First-principles data

Calculations on the (112̄0) face of hexagonal Ti₄GeC₂Bi (#187) (film 7.9 angstroms in thickness) with r²SCAN yield a work function Φ of 3.83 eV.
Calculations on Ge_Rh[0] (11-fold site) in hexagonal ZrRh₃Ge₂ (#194) (36-atom cell, chemical potentials of the pure elements) with mBEEF (remark: doubtful: it includes the strain energy of another functional's geometry) yield a formation energy of 2.29 eV.
With AM05, we obtain for the (110) face of tetragonal Sc₃AuAl₂ (#123) (film 12.0 angstroms in thickness) a work function Φ of 3.47 eV.
Calculations on the (101̄0) face of wurtzite manganese monoselenide (film 10.8 angstroms in thickness) with SCAN+rVV10 (remark: not the ground state) yield a valence band maximum below the vacuum level of 4.85 eV.
With r²SCAN, we obtain for the (101̄0) face of hexagonal Y₃ZnGa₃Ge₂ (#189) (film 6.1 angstroms in thickness) a D(E) averaged from about 0.2 eV below to about 0.2 eV above E_F of 0.286 states/eV per atom.
Calculations on a neutral Ni-on-Rh antisite (site 1 of 3) in Nb2Rh3Ni3 (Pmmm) (32-atom cell, from the pure elements) with GGA-PBEsol yield a formation energy of 0.42 eV.
With DFT-LDA, we obtain for the (110) face of M-yttrium orthotantalate (#15) (film 9.5 angstroms in thickness) (remark: doubtful: it includes the strain energy of another functional's geometry) a surface energy γ of 1.32 J/m2.
Calculations on the (010) surface of LaSbP2 (Cm) (4.0 Å film) with GGA-PBEsol yield a conduction band minimum below the vacuum level of 4.92 eV.
Calculations on tetragonal Hf₂Au₃ (#129) with PET-OMat-S (machine-learned potential) yield a Voigt–Reuss–Hill shear modulus of 57.27 GPa, a Young's modulus (Voigt–Reuss–Hill average) of 152.1 GPa, an elastic constant C11 of 184.4 GPa, an elastic constant C12 of 141.5 GPa, an elastic constant C13 of 108.6 GPa and an elastic constant C33 of 237.9 GPa.
Measurements on PbI2 (R-3m) find a band gap of 2.98 eV (film, 1 layer, scanning tunnelling spectroscopy). Calculations on a nanosheet of trigonal plumbous iodide (#156) (2-layer) with HSE12 yield a theoretical direct band gap of 3.459 eV.
Calculations on the (112̄0) face of rhombohedral Co₄PtNi₃ (#160) (film 3.8 angstroms in thickness) with r²SCAN yield a total magnetic moment per atom of 1.35 μ_B/atom.
With PET-OMAD-S (machine-learned potential), we obtain for tetragonal CdSnWO₆ (#102) an elastic constant C44 of 50.56 GPa, a Poisson's ratio (Voigt–Reuss–Hill average) of 0.340, a longitudinal acoustic velocity (polycrystalline average) of 5.798 km s⁻¹, a transverse wave speed c_T in a polycrystalline solid of 2.856 km s⁻¹ and a Debye temperature from elastic wave velocities of 412.3 K.